Calculated properties

HSE predicts that F1 O1 V1 (Pnma, #62) (temperature: 300) (remark: without scattering by spins, k-mesh untested) has a lattice thermal conductivity in its best direction at 300 K by the Boltzmann equation in HSE06 of 26.98 W/(m K), a mean lattice thermal conductivity with one isotope of each element at 300 K by the Boltzmann equation in HSE06 of 16.14 W/(m K), a lattice thermal conductivity along a at 300 K by the Boltzmann equation in HSE06 of 10.76 W/(m K), a lattice thermal conductivity along b at 300 K by the Boltzmann equation in HSE06 of 26.98 W/(m K) and a lattice thermal conductivity along c at 300 K by the Boltzmann equation in HSE06 of 10.59 W/(m K). r²SCAN predicts that a (101)-oriented surface of Hg2 K1 O12 Sr2 V3 (I41/acd, #142) (remark: perhaps lowered by a distortion) has a surface energy of 0.71 J/m2. In experiments on BaH2I2O7 (C2/c), the bulk modulus is 37.2 GPa (single crystal, 295 K, high-pressure single-crystal X-ray diffraction to 15 GPa). r2SCAN+rVV10 predicts that Ba(IO3)2·H2O (P-1, #2) has a bulk modulus of 39 GPa. r²SCAN predicts that Cu5Be5Zn2 (P4mm) has a net magnetic moment of 0.00 μB/atom. r2SCAN with independent particles and r2SCAN's gap, where absorption reaches 1 per μm gives Ca1 Li1 Lu1 Mg13 S1 Se15 (R3m, #160) (gap: own, wavelength: 850, thickness: 500) (remark: by direct transitions alone, 3.07 eV above the indirect gap) a photon energy at which absorption reaches 1 per μm of 3.21 eV. r²SCAN gives HfAlB4 (P6/mmm) a root-mean-square Fermi velocity of 7.41 10⁵ m/s. Measurements on BaWO4 (tetragonal, I41/a) find a density of 6.35 g/cm³. r²SCAN predicts that the barium tungsten oxide BaWO4 (I41/amd, #141) has a density of 5.53 g/cm³, an energy above competing phases of 42 meV/atom and a cohesive energy of 6.39 eV/atom. GGA-PBEsol gives MgPt (P4/mmm) a net magnetic moment of 0.00 μB/atom. HSE predicts that Tl2Cd3Te4 (Pnma) has a calculated band gap of 1.61 eV. r²SCAN gives La2Y5Ac4ScO18 (P21/c) a net magnetic moment of 0.00 μB/atom. r²SCAN predicts that the lithium tantalum oxide Li4Ta2O7 (P-1, #2) has a bulk modulus of 95 GPa. r2SCAN+U predicts that the copper tantalum oxide CuTa2O6 (P21/c, #14) has a density of 8.41 g/cm³ and an energy above competing phases of 21 meV/atom. HSE gives LiTiPtGa (I-4m2) a volume of 14.4 Å³/atom. r²SCAN predicts that the (01-15) surface of Li2Ta2TeO9 (R3c) (remark: may be polar) has a surface energy of 1.44 J/m2. r²SCAN gives a (100)-oriented surface of Heusler Fe2MnSi a surface energy of 2.23 J/m2. PBEsol, with HSE06's band energies gives BePtS2 (P42/mmc) (carriers: both) an electron mobility from full matrix elements, along the best axis of 970 cm²/(V s), an electron mobility in the basal plane, where the crystal is tetragonal, trigonal or hexagonal of 570 cm²/(V s), an electron mobility along c, where the crystal is tetragonal, trigonal or hexagonal of 970 cm²/(V s), a weighted electron mobility, the mobility times the density-of-states mass to the power 3/2 of 550 cm²/(V s), a momentum relaxation time of electrons of 130 fs and a size of the Seebeck coefficient with 10¹⁸ electrons per cm³, by that model of 410 μV/K. Boltzmann equation in r2SCAN+rVV10 predicts that the barium cadmium antimonide Ba11Cd6Sb12 (C2/m, #12) (temperature: 300) has a mean lattice thermal conductivity at 300 K by the Boltzmann equation in r2SCAN of 0.61 W/(m K), a lattice thermal conductivity in its worst direction at 300 K by the Boltzmann equation in r2SCAN of 0.44 W/(m K), a ratio of the best direction's lattice thermal conductivity to the worst's at 300 K by the Boltzmann equation in r2SCAN of 2.04 and a mean width of the phonons, as a share of their frequency, in r2SCAN with dispersion forces at 300 K of 2.9 %. r2SCAN+rVV10 predicts that AlSbSe (Pm) has a shear modulus of 14 GPa and a Young's modulus of 35 GPa. r²SCAN gives the lanthanum bismuth hafnium oxide La2BiHfO4 (P4/mmm, #123) a contrast of the reflectance between polarisations at 633 nm of 21 points, a mean ε2 of the transitions between bands from 800 to 2500 nm of 0.0, a mean absorption of a small sphere in water from 700 to 1350 nm of 27.6 μm² per μm³ and a mean absorption of a small sphere in water from 400 to 700 nm of 4.5 μm² per μm³. Boltzmann equation in r2SCAN gives the magnesium sulfide MgS (P42/mnm, #136) (temperature: 300) a mean lattice thermal conductivity in r2SCAN at 300 K of 21.0 W/(m K), a lattice thermal conductivity in its worst direction at 300 K by the Boltzmann equation in r2SCAN of 18.39 W/(m K), a ratio of the best direction's lattice thermal conductivity to the worst's at 300 K by the Boltzmann equation in r2SCAN of 1.42, a mean width of the phonons, as a share of their frequency, at 300 K by the Boltzmann equation in r2SCAN of 0.89 % and a share of the lattice thermal conductivity that is tunnelling between modes at 300 K by the Boltzmann equation in r2SCAN of 0.78 %. r²SCAN gives the nickel platinum sulfide NiPtS2 (Pmmm, #47) a shear modulus of 32 GPa and a Young's modulus of 88 GPa. Boltzmann equation in the hybrid HSE06 gives Ni5Al6O14 (P-1) a share of the lattice thermal conductivity that is tunnelling between modes at 300 K by the Boltzmann equation in HSE06 of 7.00 % and a mean width of the phonons, as a share of their frequency, at 300 K by the Boltzmann equation in HSE06 of 1.00 %. r²SCAN gives HfTi3N5 (Cmcm) a lowest optical vibration at Γ of 91 cm⁻¹ and a highest vibration at Γ, without the longitudinal shift of 695 cm⁻¹. r²SCAN gives intermetallic TaPtGa (P63/mmc, #194) a density of 15.69 g/cm³, an energy above competing phases of 131 meV/atom, a cohesive energy of 6.05 eV/atom and a states at Fermi level of 0.62 per eV per atom.